Calculated properties

With HSE06, we obtain for Al1 Cr1 N2 Ti4 (P-6m2, no. 187) a calculated band gap Eg of 0.0 eV.
Calculations on Cu3 S1 Se3 V1 (R3m, no. 160) with SCAN yield a calculated band gap Eg of 1.0 eV.
With HSE06, we obtain for the (101) surface plane of Ge3 Nb4 V1 (I4/mcm, no. 140) (11.2 Å thick) a calculated band gap Eg of 0.0 eV.
Calculations on Ag2 Au6 Zn3 (C2/m, no. 12) with r2SCAN+SOC yield a calculated band gap Eg of 0.0 eV.
Calculations on the (010) surface plane of Hf1 Pd4 Pt3 (Immm, no. 71) (9.9 Å thick) with HSE06 yield a calculated band gap Eg of 0.0 eV.
With PBEsol+DMFT, we obtain for the (110) surface plane of Cu1 Mg4 O5 (I4/mmm, no. 139) (8.4 Å thick) a calculated band gap Eg of 3.4 eV.
With HSE06, we obtain for the (110) surface plane of Ag1 In1 Zr2 (P4/mmm, no. 123) (8.8 Å thick) a calculated band gap Eg of 0.0 eV.
Calculations on Ge1 Si5 (P2/c, no. 13) with HSE06 yield a calculated band gap Eg of 1.1 eV.
Calculations on Ba2 Br3 Cl1 H2 (Pm, no. 6) with GW (G0W0@HSE06) yield a calculated band gap Eg of 7.3 eV.
With LDA, we obtain for a (001)-oriented film of Co1 Ir3 Ru1 (thickness ≈ 10 Å, indices referred to the ordered cell) a calculated band gap Eg of 0.0 eV.
With r2SCAN+rVV10, we obtain for Co2 Hf3 Sc2 (P-1, no. 2) a calculated band gap Eg of 0.0 eV.
With HISS, we obtain for the (100) surface plane of La1 Pd1 Si1 Zn2 (Imm2, no. 44) (8.5 Å thick) a calculated band gap Eg of 0.0 eV.
With PBEsol, we obtain for a (100)-oriented film of Fe1 Ni1 Pt1 (~8 Å thick, indexed on the ordered crystal's axes, outermost Fe replaced by Pd) a calculated band gap Eg of 0.0 eV.
With HISS, we obtain for the (11-20) surface plane of Cu1 Ni1 Si1 Sr1 (P-6m2, no. 187) (4.0 Å thick) a calculated band gap Eg of 0.0 eV.
Experimentally, Bi1 In1 Se3 (alloy, R-3m) has a band gap of 0.85 eV (film, optical). With PBEsol+D3(BJ), we obtain for the (100) surface plane of Bi1 In1 Se3 (Pnma, no. 62) (14.7 Å thick) a calculated band gap Eg of 0.9 eV.
With HSE06, we obtain for ordered Zn0.5Hg0.5S (Pmc21, no. 26) a calculated band gap Eg of 1.6 eV.
With HSE06, we obtain for the (010) surface of TiNb2Mo3 (Amm2) (9.1 Å film) a calculated band gap Eg of 0.0 eV.
With LDA, we obtain for the (001) surface plane of potassium nitrite (P21/c, no. 14) (6.7 Å thick) a calculated band gap Eg of 2.6 eV.
With HSE06+D3(BJ), we obtain for a nanosheet of Mo1 Se6 Ta1 W1 (Cm, no. 8) (2-layer-thick film) a calculated band gap Eg of 0.0 eV.
With PBEsol+D3(BJ), we obtain for I6 Li2 Te1 (R-3, no. 148) a calculated band gap Eg of 2.1 eV.
With HSE06, we obtain for Ni1 Pt2 Si4 (R-3m, no. 166) a calculated band gap Eg of 0.0 eV.
Calculations on a (11-20) film of AgCu2 (about 8 Å thick ({211} on the underlying cubic axes)) with PBEsol yield a calculated band gap Eg of 0.0 eV.
Calculations on the (11-20) surface plane of I1 P1 Sr1 Zr1 (R3m, no. 160) (4.0 Å thick) with HSE12 yield a calculated band gap Eg of 0.4 eV.
Calculations on Ge8 Ir1 Ni2 Pt1 Zr4 (Cm, no. 8) with PBEsol yield a calculated band gap Eg of 0.0 eV.
With r2SCAN+SOC, we obtain for ordered TiTa0.5Nb0.5C2 (P4mm, no. 99) a calculated band gap Eg of 0.0 eV.
Calculations on the (100) surface plane of Mn1 Nb1 O4 (I-4m2, no. 119) (3.9 Å thick) with PBEsol yield a calculated band gap Eg of 1.0 eV.
With PBEsol, we obtain for the (11-20) surface plane of ordered Cs1.5Rb0.5KSb (P3m1, no. 156) (15.4 Å thick) a calculated band gap Eg of 0.2 eV.
With PBEsol+DMFT, we obtain for Co2 Pt1 Ru1 Si2 (P4mm, no. 99) a calculated band gap Eg of 0.0 eV.
Calculations on the (11-20) surface plane of Ag1 Cr1 Te2 (R-3m, no. 166) (3.9 Å thick) with HSE06 yield a calculated band gap Eg of 0.0 eV.
Calculations on the (001) surface plane of chromium tetraphosphide (C2/c, no. 15) (7.9 Å thick) with r2SCAN (remark: doubtful) yield a calculated band gap Eg of 0.0 eV.
With HSEsol, we obtain for Al1 As3 B3 P1 (Pm, no. 6) a calculated band gap Eg of 0.4 eV.
Experimentally, bulk Na (bcc, Im-3m) has a band gap of 0 eV (a metal, no gap). With HSE06, we obtain for the (111) surface plane of bcc sodium (14.5 Å thick) a calculated band gap Eg of 0.0 eV.